Formula	Space group	System	observed	Functional	Result
SrNb2O5	No. 141	wavelength: 633, thickness: 10	-	GGA-PBEsol	minimum principal-axis plasma energy ħω_p,min 1.77 eV; plasma frequency anisotropy ωp,mid/ωp,max along the principal axes 1; spectral width of the transparent region above the lowest plasmon frequency 1.42 eV; reflectance at 633 nm 57 %; −ε1/ε2 at 633 nm 0.17; L* 54
Ni3InGa2	No. 191	-	-	r²SCAN	volumetric mass density 8.06 g/cm³; signed distance to the hull of all other phases (positive above) -1 meV atom⁻¹; cohesive energy Ec 4.02 eV atom⁻¹; total density of states (TDOS) at EF 0.45 per eV per atom
BaBC7	P-6m2	-	-	GGA-PBEsol	V/N 12.8 Å³ per atom
Ba2Rh3Ir	No. 166	-	-	r²SCAN+rVV10	volumetric mass density 10.75 g/cm³; cohesive energy Ec 5.07 eV atom⁻¹; total density of states (TDOS) at EF 0.818 per eV per atom
MgGaAl	No. 62	wavelength: 633, thickness: 10	-	GGA-PBE	chroma C* 1; solar absorptivity of a planar surface 24 %; daylight transmission through a film of thickness 10 nm 8 %; bandwidth of hyperbolic dispersion 0.00 eV
Mg2SnAs2	No. 164	-	-	HSE06, of the electrons alone, at long wavelengths	birefringence magnitude 0.191; index of refraction (n) 4.310
LaIrSb2	No. 129	-	-	r²SCAN	magnetization M 0.00 μB per atom
LiPt2Ga4	No. 166	-	-	r²SCAN	magnetization M 0.00 μB per atom
Li2MnSn	No. 225	-	-	r²SCAN	volumetric mass density 4.55 g/cm³; cohesive energy Ec 2.61 eV atom⁻¹; total density of states (TDOS) at EF 0.22 per eV per atom
SrAu3Ge	No. 99	-	SrAu3Ge (P4/nmm): volume 21.61 Å³/atom (173 K, diffraction)	GGA-PBE	V/N 22.9 Å³ per atom
Ba3CdNb2O9	No. 164	-	-	r²SCAN, of the electrons alone, at long wavelengths	index of refraction (n) 2.149; birefringence magnitude 0.033
B2 TiOs	-	-	-	GGA-PBEsol	resistivity of a square wire of width 8 nm at 300 K, including spin-orbit coupling 29.9 uOhm cm